tetragonal W₂N (I4₁/amd)
functional: optB86b-vdW on r2SCAN geometries
energy of formation: -0.20 eV per atom
observed: W2N (Fm-3m): formation enthalpy -71.9 kJ/mol

B6P (R-3m)
functional: rev-vdW-DF2
remark: not checked against measurements
energy of formation (from α-boron and black phosphorus): -0.30 eV per atom

tetragonal Nb₃B₂ (P4/mbm)
functional: rev-vdW-DF2
remark: not checked against measurements
energy of formation: -0.66 eV per atom

ω-WB₂
functional: r2SCAN+rVV10//rev-vdW-DF2
remark: not checked against measurements
energy of formation: -0.34 eV per atom

rhombohedral NiO (R3̄m)
functional: RPBE//rev-vdW-DF2
remark: not checked against measurements; open d shells are described poorly without a U
energy of formation: -0.52 eV per atom
observed: formation enthalpy -239.7 kJ/mol, or -1.242 eV/atom (powder, 298 K, experimental value from Kubaschewski's thermochemical tables)

β-PdCl2 (R-3)
functional: r2SCAN+rVV10//rev-vdW-DF2
remark: not checked against measurements; counts from a falsely ferromagnetic state of an element; has imaginary modes
energy of formation: -0.71 eV per atom
observed: PdCl2 (phase not stated): formation enthalpy -173.18 kJ/mol, or -0.59828 eV/atom (298 K)

V2P (Pnma)
functional: RPBE//rev-vdW-DF2
remark: not checked against measurements
energy of formation (from solid V and black phosphorus): -0.79 eV per atom

hexagonal MoAl₅ (P6₃22)
functional: RPBE//rev-vdW-DF2
energy of formation: -0.23 eV per atom

hexagonal HfI₃ (P6₃/mcm)
functional: RPBE//rev-vdW-DF2
remark: not checked against measurements; has imaginary modes
energy of formation (from solid Hf and I₂ gas): -0.86 eV per atom

hexagonal Ti₅Si₃ (P6₃/mcm)
functional: r²SCAN
energy of formation: -0.81 eV per atom
observed: formation enthalpy -0.765 eV/atom (direct reaction calorimetry)

RhP3 (Im-3)
functional: r2SCAN+rVV10//rev-vdW-DF2
remark: not checked against measurements
energy of formation (from solid Rh and black phosphorus): -0.67 eV per atom

hexagonal V₂AlC (P6₃/mmc)
functional: optB86b-vdW on r2SCAN geometries
energy of formation (against diamond): -0.57 eV per atom

tetragonal V₅Si₃ (I4/mcm)
functional: optB88-vdW//rev-vdW-DF2
energy of formation: -0.50 eV per atom
observed: formation enthalpy -395 kJ/mol

VCl4 (P21/c)
functional: r2SCAN+rVV10//rev-vdW-DF2
remark: not checked against measurements; open d shells are described poorly without a U
energy of formation: -1.46 eV per atom

WAl4 (Cm)
functional: rev-vdW-DF2
energy of formation: -0.15 eV per atom

skutterudite IrP3 (Im-3)
functional: optB88-vdW//rev-vdW-DF2
remark: not checked against measurements
energy of formation (from solid Ir and black phosphorus): -0.64 eV per atom

monoclinic Ir₃Si₅ (P2₁/c)
functional: RPBE//rev-vdW-DF2
energy of formation: -0.60 eV per atom

cubic Mo₃Si (Pm3̄n)
functional: RPBE on rescaled r2SCAN geometries
energy of formation: -0.31 eV per atom
observed: formation enthalpy -122 kJ/mol (molten-electrolyte EMF)

β-SiB₃
functional: rev-vdW-DF2
remark: not checked against measurements
energy of formation: -0.04 eV per atom

cubic IrAl (Pm3̄m)
functional: r2SCAN+rVV10 on rescaled r2SCAN geometries
energy of formation: -1.06 eV per atom
observed: formation enthalpy -185 kJ/mol (give or take 0.018, by direct synthesis calorimetry)

B-Nb₂O₅ (C2/c)
functional: r2SCAN+rVV10//rev-vdW-DF2
remark: not checked against measurements; has imaginary modes
energy of formation: -2.93 eV per atom
observed: Nb2O5 (high-temperature form, P2/m): formation enthalpy -454 kcal/mol, or -2.812 eV/atom (298 K)

TaN (P-62m)
functional: r²SCAN
energy of formation: -1.35 eV per atom
observed: TaN (phase not stated): formation enthalpy -252.3 kJ/mol, or -1.307 eV/atom (298 K)

Ta3B4 (Immm)
functional: rev-vdW-DF2
remark: not checked against measurements
energy of formation: -0.77 eV per atom

A15 V₃Si
functional: r2SCAN+rVV10//rev-vdW-DF2
energy of formation: -0.52 eV per atom
observed: formation enthalpy -154.9 kJ/mol (cubic)